According to r2SCAN meta-GGA, Cd at the In position in corundum-type In₂O₃ (R-3c, rhombohedral) (Cd doping level: 12.5%) has a lattice constant a of 5.536 Å, a lattice constant c of 14.66 Å, a mean distance from the doped site to its 6 nearest neighbours of 2.281 Å and a change in volume per atom of 1.070 %.
According to GGA-PBE, As at the Se position (next to 3 Co and 1 Cu) in CuCo₄AlSe₈ (F-43m, cubic) (As doping level: 12.5%) has a lattice constant a of 10.13 Å, a mean distance from the doped site to its 4 nearest neighbours of 2.383 Å and a change in volume per atom of -0.489 %.
According to RPBE+D3, a neutral vacancy on the Se sublattice in Sn₂S₂SeTe (P3m1, trigonal) (24 atoms per supercell) has a density of states within about 0.4 eV of the Fermi level of 0.261 states/eV per atom.
According to GGA-PBE, a (0001) slab of Mn₃Ir (P6₃/mmc, hexagonal) (slab thickness = 5.9 Å) (remark: doubtful) has a theoretical band gap of 0.00 eV. Experimentally, bulk Mn3Ir (L12 (AuCu3 type), Pm-3m) has a band gap of 0 eV (metallic, no gap).
At the r2SCAN meta-GGA level, a (111) slab of γ′-TaCo₃ (slab thickness = 6.2 Å) shows a density of states within about 0.2 eV of the Fermi level of 1.319 states/eV per atom.
At the GGA-PBE level, Sn at the In position in InPbTe₂ (R-3m, rhombohedral) (1 out of 7) shows a lattice constant a of 4.525 Å, a lattice constant c of 22.59 Å, a mean distance from the doped site to its 6 nearest neighbours of 3.190 Å and a change in volume per atom of 0.491 %.
According to TPSS, TiSi (Cmmm, orthorhombic) has a density of states within about 0.4 eV of the Fermi level of 0.597 states/eV per atom.
At the GGA-PBEsol level, CdZn₃O₄ (Cm, monoclinic) shows a shortest distance between two atoms of 1.945 Å.
According to revPBE, a sheet of AlBN₂ has an electron affinity of 1.57 eV.
According to PBE0@PBE, Sr2ZnWO6 (P21/c) has a theoretical smallest direct gap of 5.852 eV.
At the GGA-PBE level, a (010) slab of Cd₃SSe₂ (Imm2, orthorhombic) (slab thickness = 19.1 Å) shows an electron affinity of 4.77 eV.
According to HSE06@PBE, Mg2PCl (P-6m2) has a theoretical smallest direct gap of 2.043 eV.
According to HSE06 hybrid DFT, a (11-20) slab of CdHgSTe (P3m1, trigonal) (slab thickness = 8.9 Å) has an ionization energy of 6.05 eV.
At the GGA-PBEsol level, the neutral Ga self-interstitial in In₃Ga₂AlAs₆ (P3m1, trigonal) (36-atom cell, μ_i = μ_i(pure element)) (remark: doubtful) shows a formation energy of 2.02 eV.
According to DFT-LDA, a (11-20) slab of Al₂NP (P3m1, trigonal) (slab thickness = 3.5 Å) has an ionization energy of 5.86 eV.
At the PET-OMat-S (machine-learned potential) level, NiCuSb₂ (P-3m1, trigonal) shows a volume of 18.7 Å³/atom. Experiment gives it a volume of 18.26 Å³/atom (diffraction).
According to GGA-PBE, a neutral vacancy on the Zn sublattice (site 2 of 2) in MgZn₂O₃ (P31m, trigonal) (36 atoms per supercell) has a net spin moment of the cell of 0.000 μB and a largest spin moment on one atom of 0.000 μB.
According to PBE+D3(BJ), a neutral vacancy on the Sn sublattice in SnPtTe₄ (P2/m, monoclinic) (24 atoms per supercell) has a density of states within about 0.4 eV of the Fermi level of 0.435 states/eV per atom.
At the DFT-LDA level, zinc blende SiGe shows a theoretical band gap of 0.44 eV. Experiment gives Si0.5Ge0.5 (alloy, amorphous) an optical gap of 1.45 eV (film, hydrogenated a-Si,Ge:H, about 50 at.% Ge, glow discharge, Tauc plot).
According to TPSS, a (100) slab of rutile GeO₂ (slab thickness = 6.6 Å) (remark: doubtful: it includes the strain energy of another functional's geometry) has a surface energy of 0.92 J/m2.
According to r2SCAN meta-GGA, a neutral Se vacancy (site 3 of 3) in W2SSe3 (P-1) (24-atom cell) has a theoretical widest gap near the Fermi level of 0.517 eV and a theoretical gap between filled and empty levels of 0.517 eV.
At the DFT-LDA level, a (0001) slab of Cu₂HfP₂ (P-3m1, trigonal) (slab thickness = 18.3 Å) shows a density of states within about 0.2 eV of the Fermi level of 0.152 states/eV per atom.
According to rev-vdW-DF2, a sheet of Fe2PCl (P4mm) (4 layers) (remark: doubtful) has a work function of 3.77 eV.
According to GGA-PBEsol, the (10-10) surface of VSe (P63/mmc) (15.8 Å film) has a mean distance to the nearest neighbour of 2.509 Å, a distance between the film's outermost nuclei of 14.67 Å and a shortest distance between two atoms of 2.439 Å.